Calculated properties

GaSeF (space group C2/m) | HSE06+D3(BJ) | mean atomic volume: 18.7 Å3/atom
rhombohedral Ba3Ta2O8 (space group R-3m) | WC | mean atomic volume: 17.1 Å3/atom
orthorhombic Mo2MnVPt4 (space group Cmmm) | r2SCAN (remark: doubtful) | mean atomic volume: 14.8 Å3/atom
tetragonal Sc6Co3IrSn2 (space group I4mm) | r2SCAN (remark: doubtful: it relaxed to a cell whose proportions differ from the given one's by over 8%) | mean atomic volume: 18.2 Å3/atom
CrIr3 (space group Pm-3m) | r2SCAN | mean atomic volume: 13.8 Å3/atom
half-Heusler TiRhBi | PET-OMAD-S (machine-learned potential) | mean atomic volume: 19.8 Å3/atom
tetragonal ordered Sc0.25Ga0.5Al0.25N (space group P-4m2) | PBEsol | mean atomic volume: 11.8 Å3/atom
monoclinic Nb5Rh (space group P2/m) | r2SCAN | mean atomic volume: 17.2 Å3/atom
InGa3P2Sb2 (space group P3m1), -1.5% biaxial strain in the (0001) plane | HSE06 | mean atomic volume: 25.3 Å3/atom
Sr2Cd3O5 (space group Cmmm) | PBEsol | mean atomic volume: 15.7 Å3/atom
cubic Cu3AsS4 (space group P-43m), uniaxial strain ∥ [110]: -1% | OFR2 | mean atomic volume: 18.0 Å3/atom; vs experimental value: unstrained Cu3AsS4 (Pmn21): volume 18.37 Å³/atom (diffraction)
tetragonal CuAgIn4 (space group P4/mmm) | WC | mean atomic volume: 21.9 Å3/atom
hexagonal phosphorus trichloride (space group P63) | PET-MAD-S 1.6+D3(BJ) (machine-learned potential) | mean atomic volume: 29.4 Å3/atom
cubic Rb2HgSe (space group Fm-3m) | WC | mean atomic volume: 33.8 Å3/atom
rhombohedral ordered Mg0.25Hg0.75Se0.25Te0.75 (space group R3m) | r2SCAN | mean atomic volume: 33.6 Å3/atom
hexagonal Zn4InGaO7 (space group P63/mmc), -2.4% isotropic strain within the (11-20) plane | r2SCAN | mean atomic volume: 11.5 Å3/atom
CO2 (space group P42/mnm) | SevenNet-0+D3(BJ) (machine-learned potential) | mean atomic volume: 14.4 Å3/atom; vs experimental value: CO2 (Pa-3): volume 14.82 Å³/atom (150 K, diffraction)
monoclinic YCuTe2 (space group P2/m) | r2SCAN+D3(BJ) | mean atomic volume: 27.4 Å3/atom
monoclinic La2AgSn3 (space group Cm) | PBEsol | mean atomic volume: 26.5 Å3/atom
monoclinic Na2Au2SnPbO4 (space group C2) | PBEsol | mean atomic volume: 16.2 Å3/atom
hexagonal TaNi6Si4 (space group P-6m2) | PBEsol | mean atomic volume: 11.7 Å3/atom
VTaO4 (space group F222) | r2SCAN (remark: not the ground state) | mean atomic volume: 12.1 Å3/atom
orthorhombic YWN3 (space group Cmcm) | optB88-vdW | mean atomic volume: 13.7 Å3/atom
Mg5InZn (space group P4/mmm) | r2SCAN | mean atomic volume: 22.1 Å3/atom
monoclinic Mg2HfO4 (space group C2/m) | optB88-vdW | mean atomic volume: 12.8 Å3/atom
cubic MgYPdAg (space group F-43m) | PET-OMAD-S (machine-learned potential) | mean atomic volume: 19.4 Å3/atom
trigonal CrGa2Se4 (space group P-3m1) | r2SCAN+rVV10 | mean atomic volume: 23.5 Å3/atom
orthorhombic indium monotelluride (space group Immm) | r2SCAN+rVV10 | mean atomic volume: 29.5 Å3/atom; vs experimental value: InTe (Fm-3m): volume 29.22 Å³/atom (diffraction)
monoclinic BaHBrCl (space group Pm), -1% isotropic strain within the (001) plane | r2SCAN+D4 | mean atomic volume: 26.6 Å3/atom
Cd2HgSe2Te (space group Cm) | PBEsol | mean atomic volume: 30.2 Å3/atom
orthorhombic Ti2Sn (space group Cmmm) | SevenNet-0 (machine-learned potential) | mean atomic volume: 18.7 Å3/atom; vs experimental value: Ti2Sn (P63/mmc): volume 17.81 Å³/atom (diffraction)
tetragonal ZrNbSb (space group I4/mmm) | PET-MAD-S 1.6 (machine-learned potential) | mean atomic volume: 21.1 Å3/atom